First-principles data

According to r2SCAN, SrNiAgSi2 (F222) has a theoretical E$_{g}$ of 0.00 eV.
According to PBEsol, ordered Cd$_{0.5}$Hg$_{0.5}$Se$_{0.25}$S$_{0.5}$Te$_{0.25}$ (Pm) (+1% uniaxial deformation along [010]) has a theoretical E$_{g}$ of 0.00 eV.
At the r2SCAN0+SOC level, PbCd4S3Se2 (C2/m) shows a theoretical E$_{g}$ of 1.80 eV.
At the r2SCAN level, ordered Sn$_{0.25}$Si$_{0.75}$O$_{2}$ (Cmmm) shows a theoretical E$_{g}$ of 4.31 eV.
According to r2SCAN, Y$_{2}$Zn$_{2}$Zr$_{3}$ (R3m) (in the unit cell of La$_{2}$Zr$_{3}$Zn$_{2}$) has a theoretical E$_{g}$ of 0.00 eV.
According to r2SCAN+rVV10, ordered GeS$_{0.5}$Te$_{1.5}$ (Cm) (-0.8% (001) biaxial strain) (remark: doubtful: the gap is so narrow that the bands may be crossed or inverted) has a theoretical E$_{g}$ of 0.13 eV.
At the PBEsol level, CZnZr$_{2}$ (R$\bar{3}$m) shows a theoretical E$_{g}$ of 0.00 eV.
According to DD-r2SCANH, CaO$_{6}$WZn$_{2}$ (R3) has a theoretical E$_{g}$ of 5.20 eV.
At the r2SCAN+rVV10 level, ordered Cd$_{0.25}$Zn$_{0.75}$S$_{0.75}$Te$_{0.25}$ (P3m1) shows a theoretical E$_{g}$ of 0.64 eV.
According to HISS, Cu$_{2}$SiTi (F$\bar{4}$3m) has a theoretical E$_{g}$ of 0.00 eV.
At the HSE06 level, ordered Cu$_{2}$Sn$_{0.5}$Si$_{0.5}$S$_{3}$ (Cm) (-3.6% biaxial strain in (001), no Poisson relaxation) shows a theoretical E$_{g}$ of 1.60 eV. Measurements on unstrained Cu2Sn0.5Si0.5S3 (alloy, Cc) find a band gap of 1.4 eV.
At the HSE06 level, Ga3P2Sb (Imm2) shows a theoretical E$_{g}$ of 1.40 eV. Experiment gives Ga3P2Sb (alloy, F-43m) a band gap of 1.65 eV (film).
According to SCAN0, LaAlTe2 (Pm) has a theoretical E$_{g}$ of 1.37 eV.
At the DSH level, Ba$_{2}$O$_{5}$RbTa (Immm) shows a theoretical E$_{g}$ of 6.19 eV.
At the HSE06 level, BaF$_{5}$Y (P4/mmm) (-2.25% biaxial strain in (001), no Poisson relaxation) shows a theoretical E$_{g}$ of 8.78 eV.
According to LDA, B$_{2}$Fe$_{2}$Ni (P2/m) has a theoretical E$_{g}$ of 0.00 eV.
At the HSE06 level, HgP2 (Pna21) shows a theoretical E$_{g}$ of 1.93 eV.
At the HSE06+D3(BJ) level, hexagonal GaTe shows a theoretical E$_{g}$ of 0.73 eV. Measurements on GaTe (P63/mmc) find a smallest direct gap of 1.45 eV (film, optical transmission).
According to HSE06, RbCN (Pmmn) (on the lattice of KCN) has a theoretical E$_{g}$ of 6.58 eV.
At the LDA level, NScZr (P$\bar{6}$m2) shows a theoretical E$_{g}$ of 0.00 eV.
According to r2SCAN, NaSbSe$_{2}$ (R3m) has a theoretical E$_{g}$ of 0.69 eV. Experiment gives NaSbSe2 (Fm-3m) a band gap of 1.3 eV (298 K, approximate).
According to DD-RSH-CAM, rock-salt ZnO (Fm-3m) (+1.5% biaxial strain in the (110) plane, other dimensions held) has a theoretical E$_{g}$ of 3.43 eV. In experiments on unstrained ZnO (hexagonal), the band gap is 3.3 eV (298 K, direct, approximate).
According to HISS, Bi$_{3}$Ca$_{2}$Cd$_{2}$K$_{4}$Sb (Fmm2) has a theoretical E$_{g}$ of 0.95 eV.
According to HISS, NiPt$_{2}$W (I4/mmm) has a theoretical E$_{g}$ of 0.00 eV.
At the PBEsol level, ClLuMoO$_{4}$ (P$\bar{1}$) shows a theoretical E$_{g}$ of 2.84 eV.
At the r2SCAN+D3(BJ) level, trigonal Se (P3121) (+2% uniaxial strain along [0001]) shows a theoretical E$_{g}$ of 0.89 eV. In experiments on unstrained Se (P3121), the band gap is 1.85 eV.
According to SCAN, GeIrSi (Pmn2$_{1}$) has a theoretical E$_{g}$ of 0.00 eV.
According to PBEsol, Ti3NbN2 (Imm2) has a theoretical E$_{g}$ of 0.00 eV.
According to HSE06, Ag$_{3}$FO$_{4}$Se (P$\bar{4}$3m) has a theoretical E$_{g}$ of 2.12 eV.
At the LDA level, 4H-CGe (P6$_{3}$mc) shows a theoretical E$_{g}$ of 2.10 eV.
According to r2SCAN0, Cl$_{4}$In$_{3}$O$_{4}$V (Fmm2) has a theoretical E$_{g}$ of 4.50 eV.
At the GW (G0W0@r2SCAN) level, wurtzite GaP (P6$_{3}$mc) shows a theoretical E$_{g}$ of 2.24 eV. In the lab, GaP (P63mc) shows a band gap of 2.19 eV (nanostructure, film, 10 K, photoluminescence excitation).